Q: What does r2SCAN+U give for a random substitutional alloy of Ni0.75Ge0.25O (Fm-3m) (remark: The cell didn't keep the structure that is given, since its atoms moved up to 1.4 Å from their sites and it was strained by 12%, so its values are those of a distorted form)?
A: The formation energy is -1.08 eV per atom.

Task: estimate the r2SCAN meta-GGA result for tetragonal Pt2ThSi2 (P4/nmm).
Answer: formation energy -1.19 eV per atom

Q: What does r2SCAN+rVV10 give for monoclinic VPS4 (C2/m)?
A: The formation energy is -0.61 eV per atom.

Task: estimate the r2SCAN+rVV10 result for a random substitutional alloy of Zr(Te0.2405S0.7595)2 (P-3m1).
Answer: formation energy -1.60 eV per atom

Task: estimate the r2SCAN+U result for triclinic iron(II) pyroborate (P-1).
Answer: formation energy -2.16 eV per atom

Q: What does r2SCAN meta-GGA give for monoclinic Nb2Zr2C3 (C2/m)?
A: The formation energy is -0.84 eV per atom.

Q: What does r2SCAN+rVV10 give for a random alloy of Cu2GeTe0.733Se2.267 (Imm2)?
A: The formation energy is -0.23 eV per atom.

Task: estimate the r2SCAN meta-GGA result for a random substitutional alloy of Zr0.875Ru0.125O2 (P21/c).
Answer: formation energy -3.37 eV per atom

Q: What does r2SCAN meta-GGA give for a random alloy of Cu2CdSiSe2S2 (Pmn21)?
A: The formation energy is -0.55 eV per atom.

As measured, In4Te3 (Pnnm) has a formation enthalpy of -235.5 kJ/mol (powder, 298.15 K, bomb calorimetry of the reaction with Te to InTe).
Q: What does r2SCAN+rVV10 give for orthorhombic tetraindium tritelluride (Pnnm)?
A: The formation energy is -0.38 eV per atom.

Q: What does r2SCAN+rVV10 give for LiAu2Br5 (P1)?
A: The formation energy is -0.48 eV per atom.

Task: estimate the r2SCAN meta-GGA result for a random substitutional alloy of (Cu0.625In0.375)2O (Pn-3m) (remark: The cell didn't keep the structure that is given, since its atoms moved up to 2.3 Å from their sites and it was strained by 8%, so its values are those of a distorted form).
Answer: formation energy -0.54 eV per atom

Task: estimate the r2SCAN+rVV10 result for monoclinic V2NbS6 (C2/m).
Answer: formation energy -1.08 eV per atom

When Ca2Al2O5 (phase not stated) is measured, the formation enthalpy is -704 kcal/mol (298 K).
Q: What does r2SCAN meta-GGA give for Ca2Al2O5 (Ima2)?
A: The formation energy is -3.31 eV per atom.

Q: What does r2SCAN meta-GGA give for a random substitutional alloy of Sr0.938Cr0.062O (Fm-3m)?
A: The formation energy is -2.86 eV per atom.

Task: estimate the r2SCAN+rVV10 result for a random substitutional alloy of Hg0.733Ru0.267S (F-43m) (remark: The cell didn't keep the structure that is given, since its atoms moved up to 1.1 Å from their sites, so its values are those of a distorted form).
Answer: formation energy -0.11 eV per atom

Q: What does r2SCAN meta-GGA give for a random substitutional alloy of Ba0.25Sr0.75MoO4 (I41/a)?
A: The formation energy is -2.76 eV per atom.

Task: estimate the r2SCAN meta-GGA result for purple bronze Mo6TlO17.
Answer: formation energy -2.06 eV per atom

Q: What does r2SCAN+rVV10 give for triclinic HfCu2NaCl8 (P-1)?
A: The formation energy is -1.55 eV per atom.

Task: estimate the r2SCAN meta-GGA result for tetragonal ScNiSr2PO3 (P4/nmm).
Answer: formation energy -2.62 eV per atom

In experiments on Nb2O5 (phase not stated), the formation enthalpy is -454 kcal/mol (298 K).
Task: estimate the r2SCAN meta-GGA result for N-niobia.
Answer: formation energy -2.88 eV per atom

Q: What does r2SCAN meta-GGA give for a random substitutional alloy of Lu2Ti1.3Sn0.7O7 (Fd-3m)?
A: The formation energy is -3.31 eV per atom.

As measured, Mg(OH)Cl (phase not stated) has a formation enthalpy of -191.3 kcal/mol (298 K).
Task: estimate the r2SCAN+rVV10 result for hexagonal magnesium hydroxide chloride (P63mc).
Answer: formation energy -2.06 eV per atom

Task: estimate the r2SCAN+U+rVV10 result for orthorhombic MoMnTeO6 (P21212).
Answer: formation energy -1.74 eV per atom

Task: estimate the r2SCAN+rVV10 result for trigonal CeP2O6F2 (P-3m1).
Answer: formation energy -2.92 eV per atom

Task: estimate the r2SCAN+rVV10 result for a random substitutional alloy of (V0.625Ru0.375)2O5 (Pmmn).
Answer: formation energy -1.87 eV per atom

Task: estimate the r2SCAN+rVV10 result for orthorhombic MoV2O8 (Cmm2).
Answer: formation energy -2.31 eV per atom

Task: estimate the r2SCAN+rVV10 result for rhombohedral Ge4P3 (R-3m).
Answer: formation energy 0.10 eV per atom

Experiment gives MgTiO3 (geikielite, rhombohedral, R-3) a formation enthalpy of -1573 kJ/mol, or -3.2601 eV/atom (298 K).
Task: estimate the r2SCAN meta-GGA result for LiNbO3-type magnesium metatitanate.
Answer: formation energy -3.22 eV per atom

Task: estimate the r2SCAN meta-GGA result for a random alloy of Sn0.5Ir0.5O2 (P42/mnm) (remark: Its Ir was calculated without spin, though such an ion may have a moment. In our three tests the state with spin was the lower, so these values may be a wrong state's).
Answer: formation energy -1.35 eV per atom

Task: estimate the r2SCAN meta-GGA result for MgZr3N4 (I4/mmm).
Answer: formation energy -1.80 eV per atom

Task: estimate the r2SCAN+rVV10 result for rhombohedral ThRb8O6 (R-3).
Answer: formation energy -1.75 eV per atom